[HSE06@PBE] SiGeN2O (P21), (100) surface plane, 14.3 Å slab: computed Eg (direct) = 4.835 eV
[HSE06@PBE] thenardite (sodium sulphate): computed Eg (direct) = 6.787 eV
[DFT (PBEsol)] ZnSiS3 (Cc), (010) surface plane, 16.7 Å slab: computed Eg (direct) = 2.017 eV
[HSE06@PBE] indium(III) arsenide, slab cut parallel to the (110) plane, ≈9 Å thick, As → P substitution at the outermost As sites: computed Eg (direct) = 1.425 eV
[DFT (PBEsol)] rock-salt yttrium mononitride (Fm-3m), (001) surface plane, 7.3 Å slab: computed Eg (direct) = 0.230 eV [lab value: bulk YN (Fm-3m): smallest direct gap 1.45 eV (powder, optical absorption edge)]
[HSEsol] HgCdSSe (R3m): computed Eg (direct) = 0.673 eV
[PBE+D3(BJ)] ordered MoSe1.5Te0.5 (Pmc21): computed Eg (direct) = 0.948 eV [lab value: MoSe1.5Te0.5 (alloy, P63/mmc): optical gap 1.42 eV (1 layer, photoluminescence peak)]
[HSE06@PBE] MoWSSe3 (Pmn21): computed Eg (direct) = 1.602 eV
[HSE06@PBE] zincblende magnesium selenide, (110) surface plane, 10.5 Å slab: computed Eg (direct) = 3.682 eV [lab value: bulk MgSe (zinc blende, F-43m): band gap 4.05 eV (300 K)]
[DFT (PBEsol)] Zn3Mg2S3Se2 (R3m): computed Eg (direct) = 1.826 eV
[HSE06@PBE] zinc-blende Si0.5Ge0.5, (110) surface plane, d_slab = 21.8 Å, hydrogen termination: computed Eg (direct) = 1.431 eV
[HSE06@PBE] Si3H (P-3m1): computed Eg (direct) = 2.039 eV
[RPBE] ordered CdSe0.5Te0.5 (P3m1), (11-20) surface plane, 6.8 Å slab: computed Eg (direct) = 1.725 eV
[DFT (PBEsol)] wurtzite GaP (P63mc): computed Eg (direct) = 1.316 eV [lab value: GaP (P63mc): band gap 2.19 eV (nanostructure, film, 10 K, photoluminescence excitation)]
[HSE06@PBE] BiSb3Se4Te2 (Pm), two-dimensional structure, number of layers: 1: computed Eg (direct) = 1.584 eV
[r2SCAN meta-GGA] bismuth(III) phosphate (Cmcm), (001) surface plane, 3.6 Å slab: computed Eg (direct) = 3.554 eV